Computed values

Formula & Space group & System & Theory & Volume per atom [Å³/atom] & measured \\
\hline
face-centered cubic Ag & - & - & r2SCAN meta-GGA & 17 & volume 17.05 Å³/atom (293 K, diffraction) \\
Li4Mg & C2/m & - & DFT (PBEsol) & 20 & - \\
B3 BeSe & - & uniaxial strain ∥ [110]: +1% & DFT-LDA & 17 & - \\
half-Heusler BiPdY & - & - & SCAN & 25 & - \\